Calculated properties

Fe6PtNi (space group P4/mmm)
functional: DFT-PBEsol
net magnetic moment μ: 2.11 μB per atom

Si5CGe4 (space group R3m)
functional: GFN1-xTB (tight binding)
volume per atom: 20.6 Å^3/atom

Ta2O5 (space group Cmmm), -1% uniaxial strain along [010]
functional: DFT-PBE
longest Ta–X distance (X = first-shell neighbor): 2.204 Å
mean lateral strain ε_lat: 0.282 %

Si2CGe (space group P3m1), at 8 GPa
functional: optB86b-vdW
density of states N(E) averaged over approximately EF ± 0.4 eV: 0.269 states/eV per atom

InBN2 (space group P3m1)
functional: DFT-PBE
electron band mass: 0.16 m_0

rock-salt NaBr
functional: DFT (LDA)
computed energy gap: 3.63 eV
expt.: band gap 7.5 eV (NaCl structure)

Mg3ZnF8 (space group Imm2)
functional: DFT-PBEsol
electron band mass: 0.54 m_0

PtSnTa2Se8 (space group P3m1)
functional: rev-vdW-DF2
formation energy from the elements: -0.53 eV atom⁻¹

zinc-blende GaP (space group F-43m)
functional: GW (G0W0@PBE)
computed energy gap: 2.12 eV
expt.: band gap 2.25 eV (zincblende, 300 K)

Cd4SSeTe2 (space group R3m)
functional: PET-OMat-S+D3(BJ) (machine-learned potential)
softest optical mode frequency at q = 0 (negative if unstable): 21.24 cm-1

K2CoNiO4 (space group P-3m1)
functional: DFT-PBEsol
max. atomic spin moment ms: 0.770 μ_B

Nd3MnBi5 (space group P6_3/mcm)
functional: DFT-PBE
volume per atom: 29.3 Å^3/atom
expt.: volume 28.09 Å³/atom (193 K, diffraction)

CoPt (space group Pm-3m)
functional: WC
net magnetic moment μ: 1.12 μB per atom
expt.: CoPt (tetragonal, P4/mmm): saturation moment per atom 1.18 μB

CoNiTe2 (space group P-3m1), +2% uniaxial strain along [0001]
functional: DFT-PBE
softest optical mode frequency at q = 0 (negative if unstable): 95.43 cm-1

V3Pb (space group P63/mmc), +1% biaxial strain in the (0001) plane
functional: PET-OMat-S (machine-learned potential)
volume per atom: 16.7 Å^3/atom
expt.: unstrained V3Pb (Pm-3n): volume 15.04 Å³/atom (diffraction)

GaAlN2 (space group Cm)
functional: rev-vdW-DF2
computed energy gap: 2.96 eV